First-principles data

Compound, Space group, experimental value, Theory, Remark, Result
CsCl-type CoFe, -, "ordered moment = 2.8 μB (for Fe, ordered alloy, approximate, neutron diffraction and magnetization), saturation magnetisation = 2.433 T (wairauite)", r²SCAN+rVV10, -, largest atomic magnetic moment 3.08 μB; net magnetization 2.48 T; unsigned degree of spin polarisation at EF 19 %; E(lowest non-FM order) − E(FM) 340 meV per magnetic atom
Pd12Mn3Nb, P4/mmm, -, r2SCAN meta-GGA, the magnetic order is undecided, largest atomic magnetic moment 4.21 μB; net magnetization 0.69 T; unsigned degree of spin polarisation at EF 38 %; E(lowest non-FM order) − E(FM) 4 meV per magnetic atom
GdNa3Br6, P21/c, -, r²SCAN+rVV10, the magnetic order is undecided, largest atomic magnetic moment 6.97 μB; net magnetization 0.28 T; E(lowest non-FM order) − E(FM) 0.0 meV per magnetic atom
high-temperature V3O5, C2/c, "V3O5 (P2/c): ordered moment = 1.28 μB (for V, the largest among four V sites, at 1.5 K, by neutron diffraction, on a powder)", r2SCAN meta-GGA, -, largest atomic magnetic moment 1.42 μB; net magnetization 0.72 T; unsigned degree of spin polarisation at EF 100 %; E(lowest non-FM order) − E(FM) 50 meV per magnetic atom
Ta3MoS8, R3m, -, r²SCAN+rVV10, the magnetic order is undecided, largest atomic magnetic moment 0.21 μB; net magnetization 0.00 T; unsigned degree of spin polarisation at EF 0.00 %
Ga29Mn6, P-1, -, r2SCAN meta-GGA, -, largest atomic magnetic moment 1.81 μB; net magnetization 0.00 T; unsigned degree of spin polarisation at EF 0.00 %
Ti2MnCaO6, P42mc, -, r²SCAN+U, -, largest atomic magnetic moment 4.21 μB; net magnetization 0.00 T; E(lowest non-FM order) − E(FM) -5 meV per magnetic atom
Pd4Mn, I4/m, -, r2SCAN meta-GGA, -, largest atomic magnetic moment 4.22 μB; net magnetization 0.00 T; unsigned degree of spin polarisation at EF 0.00 %; E(lowest non-FM order) − E(FM) -38 meV per magnetic atom
Mn6BP, C2, -, r2SCAN meta-GGA, -, largest atomic magnetic moment 3.28 μB; net magnetization 0.00 T; unsigned degree of spin polarisation at EF 0.00 %
Be8FeSi7As12P4, P1, -, r2SCAN meta-GGA, the magnetic order is undecided, largest atomic magnetic moment 3.25 μB; net magnetization 0.08 T; unsigned degree of spin polarisation at EF 100 %; E(lowest non-FM order) − E(FM) 16 meV per magnetic atom
TaRu2Ge, I4/mmm, -, r²SCAN+rVV10, the magnetic order is undecided, largest atomic magnetic moment 0.45 μB; net magnetization 0.18 T; unsigned degree of spin polarisation at EF 84 %; E(lowest non-FM order) − E(FM) 0.3 meV per magnetic atom
VSc15C8, P3m1, -, DFT (PBEsol), -, largest atomic magnetic moment 0.37 μB; net magnetization 0.00 T; unsigned degree of spin polarisation at EF 0.00 %; E(lowest non-FM order) − E(FM) -5 meV per magnetic atom
Ga6Ni6Mg, Immm, -, r2SCAN meta-GGA, the magnetic order is undecided, largest atomic magnetic moment 0.12 μB; net magnetization 0.04 T; unsigned degree of spin polarisation at EF 20 %; E(lowest non-FM order) − E(FM) 1 meV per magnetic atom
MnAgBr4, P21/c, -, r²SCAN+rVV10, -, largest atomic magnetic moment 3.81 μB; net magnetization 0.00 T; E(lowest non-FM order) − E(FM) -8 meV per magnetic atom
Fe2GeO5, P-1, -, HSE06 hybrid DFT, -, largest atomic magnetic moment 4.04 μB; net magnetization 0.00 T; E(lowest non-FM order) − E(FM) -38 meV per magnetic atom
IrSn16Ca7O32, P1, -, r2SCAN meta-GGA, the magnetic order is undecided, largest atomic magnetic moment 0.49 μB; net magnetization 0.01 T; E(lowest non-FM order) − E(FM) 0.0 meV per magnetic atom
AlPm3, P63/mmc, -, r2SCAN meta-GGA, 4f moments left out; the magnetic order is undecided, largest atomic magnetic moment 0.05 μB; net magnetization 0.03 T; unsigned degree of spin polarisation at EF 7 %
Bi2NiHo6, P-62m, -, r2SCAN meta-GGA, 4f moments left out, largest atomic magnetic moment 0.32 μB; net magnetization 0.19 T; unsigned degree of spin polarisation at EF 17 %; E(lowest non-FM order) − E(FM) 10 meV per magnetic atom
Al2Zr3, P42/mnm, -, r²SCAN+rVV10, the magnetic order is undecided, largest atomic magnetic moment 0.08 μB; net magnetization 0.03 T; unsigned degree of spin polarisation at EF 7 %; E(lowest non-FM order) − E(FM) 1 meV per magnetic atom
NbTi7Pb8O24, Pm-3m, -, HSE06 hybrid DFT, -, largest atomic magnetic moment 0.06 μB; net magnetization 0.01 T
Mn2CaO4 marokite, -, "ordered moment = 3.6 μB (orthorhombic, for Mn, 4.2 K)", r2SCAN meta-GGA, -, largest atomic magnetic moment 3.18 μB; net magnetization 0.00 T; E(lowest non-FM order) − E(FM) -61 meV per magnetic atom
PdV2O6, P-1, -, r²SCAN+U, -, largest atomic magnetic moment 1.12 μB; net magnetization 0.00 T; E(lowest non-FM order) − E(FM) -13 meV per magnetic atom
Fe4CoZnO8, R3m, "Co0.5Zn0.5Fe2O4 (alloy, Fd-3m): saturation moment per atom = 0.8286 μB (nanostructure, 4 K, VSM to 10 T)", r2SCAN meta-GGA, the magnetic order is undecided, largest atomic magnetic moment 3.86 μB; net magnetization 1.03 T
SnNiNdH, Pnma, -, r²SCAN+rVV10, 4f moments left out; the magnetic order is undecided, largest atomic magnetic moment 0.11 μB; net magnetization 0.03 T; unsigned degree of spin polarisation at EF 33 %; E(lowest non-FM order) − E(FM) 1 meV per magnetic atom